{"compound": "SnLiN", "space_group": "No. 186", "system": "cell parameters taken from LiGeN", "method": "r²SCAN+D3(BJ)", "calculated bandgap energy [eV]": 0.64}
{"compound": "InKS", "space_group": "No. 11", "method": "PBEsol", "formation enthalpy [eV atom⁻¹]": -0.72}
{"compound": "Zn4MgS3Te2", "space_group": "No. 44", "system": "ε_[100] = +2%, uniaxial", "method": "PBEsol", "min. optical phonon freq. at Γ (imag. as negative) [cm⁻¹]": 39.01}
{"compound": "Al4PAsSb2", "space_group": "No. 115", "method": "r2SCAN", "calculated bandgap energy [eV]": 1.02}
{"compound": "Ti4AsSbBi2", "space_group": "P2/m", "method": "PBEsol", "Debye temperature derived from elastic moduli [K]": 282.2}
{"compound": "alpha-Hf", "system": "(10-10) in-plane biaxial strain of -1%", "method": "PBEsol", "volume [Å^3/atom]": 21.3, "lab value": "unstrained Hf (P63/mmc): volume 22.35 Å³/atom (diffraction)"}
{"compound": "ZnGePSb", "space_group": "No. 9", "method": "PBEsol", "harmonic mean of the directional hole effective masses [mₑ]": 0.096, "Hill-averaged shear modulus GH [GPa]": 38.06, "Hill Young's modulus EH [GPa]": 95.66, "highest Gamma-point phonon wavenumber of the calculated cell [cm⁻¹]": 353.9, "Poisson's ratio (Voigt–Reuss–Hill average)": 0.257, "longitudinal wave speed cL in a polycrystal [km/s]": 4.756}
{"compound": "GaInB2N4", "space_group": "No. 121", "system": "pressurized to 3 GPa", "method": "r2SCAN", "volume strain εV [%]": -1.204}
{"compound": "Au4H4Se3S", "space_group": "No. 8", "method": "evGW0@r²SCAN", "calculated bandgap energy [eV]": 2.66}
{"compound": "In3CuP2Te2", "space_group": "No. 115", "method": "r2SCAN", "remark": "doubtful: the gap is so narrow that the bands may be inverted", "harmonic mean of the directional hole effective masses [mₑ]": 0.115}
{"compound": "Cu2SiS3", "space_group": "No. 36", "method": "r2SCAN", "calculated bandgap energy [eV]": 1.54, "lab value": "Cu2SiS3 (phase not stated): band gap 2.56 eV"}
{"compound": "H4NF-III", "method": "r2SCAN", "remark": "without LO-TO splitting", "highest optical phonon frequency at Γ [cm⁻¹]": 3146, "lab value": "H4NF (P63mc): highest zone-centre phonon 2876 cm⁻¹ (powder, Raman spectroscopy)"}
{"compound": "Sr2CuO2Cl", "space_group": "R-3m", "method": "LDA", "remark": "without LO-TO splitting", "highest optical phonon frequency at Γ [cm⁻¹]": 678}
{"compound": "Zn3PdRh2", "space_group": "No. 123", "method": "PBEsol", "volume [Å^3/atom]": 13.3}
{"compound": "YPd", "space_group": "Cmcm", "method": "HSE06", "remark": "without LO-TO splitting", "highest optical phonon frequency at Γ [cm⁻¹]": 168}
{"compound": "Cd4SeTe3", "space_group": "No. 38", "method": "PBEsol", "calculated bandgap energy [eV]": 0.34}
{"compound": "SiCl4", "space_group": "No. 121", "method": "SCAN+rVV10", "volume [Å^3/atom]": 27.2}
{"compound": "InYS2", "space_group": "No. 166", "method": "r2SCAN", "harmonic mean of the directional hole effective masses [mₑ]": 0.314}
{"compound": "Al2P", "space_group": "No. 164", "method": "PBEsol", "formation enthalpy [eV atom⁻¹]": 0.07}
{"compound": "TaWGe2Si2", "space_group": "No. 38", "method": "PET-OMat-S (machine-learned potential)", "remark": "without LO-TO splitting", "highest optical phonon frequency at Γ [cm⁻¹]": 337}
{"compound": "Cu4NiRh2", "space_group": "No. 139", "method": "PBEsol+DMFT", "largest long-lived d-shell local moment in the paramagnetic state [μ_B]": 0.563, "largest instantaneous d-electron local moment [μ_B]": 1.160, "quasiparticle mass enhancement 1/Z": 1.664}
{"compound": "ZrGe", "space_group": "Fm-3m", "method": "PBEsol", "volume [Å^3/atom]": 19.8}
{"compound": "SnInCuTe3Se", "space_group": "No. 1", "method": "r2SCAN", "volume [Å^3/atom]": 31.7}
{"compound": "Mg3BaTe4", "space_group": "No. 221", "method": "SCAN+rVV10", "remark": "doubtful: the cell and its end members may not have kept one structure", "mixing enthalpy with respect to Fm-3m BaTe and Fm-3m MgTe [meV atom⁻¹]": 247.1}
{"compound": "Pt2Mn", "space_group": "No. 71", "system": "cell parameters taken from VPt2", "method": "optB86b-vdW", "density of states within about 0.2 eV of the Fermi energy [states/eV per atom]": 1.182, "avg. Fermi velocity vF [10⁵ m/s]": 3.371, "degree of spin polarisation around EF [%]": 47.62, "largest atomic spin magnetic moment [μ_B]": 3.296}
{"compound": "CsRb2Au3Br6", "space_group": "C2/m", "method": "r2SCAN", "volume [Å^3/atom]": 52.2}
{"compound": "Sc2S3", "space_group": "No. 12", "method": "RS-DDH", "calculated bandgap energy [eV]": 1.96, "lab value": "Sc2S3 (Fddd): band gap 2.8 eV"}
{"compound": "CdAg2SiSe4", "space_group": "No. 121", "system": "ε_[001] = -1%, uniaxial", "method": "PBEsol", "E_strain [meV atom⁻¹]": 0.225, "uniaxial stress (+ tensile, − compressive) [GPa]": -0.285}
{"compound": "K3TeO3F3", "space_group": "No. 146", "method": "HSE12s+SOC", "calculated bandgap energy [eV]": 5.11}
{"compound": "InRu2Ta", "space_group": "No. 225", "method": "r2SCAN", "bulk modulus K [GPa]": 243}
{"compound": "CuGeF6", "space_group": "No. 2", "system": "(001) in-plane biaxial strain of -0.5%", "method": "WC", "magnetic moment [μ_B/atom]": 0.12}
{"compound": "TiGeO4", "space_group": "No. 14", "method": "r2SCAN", "formation enthalpy [eV atom⁻¹]": -2.57}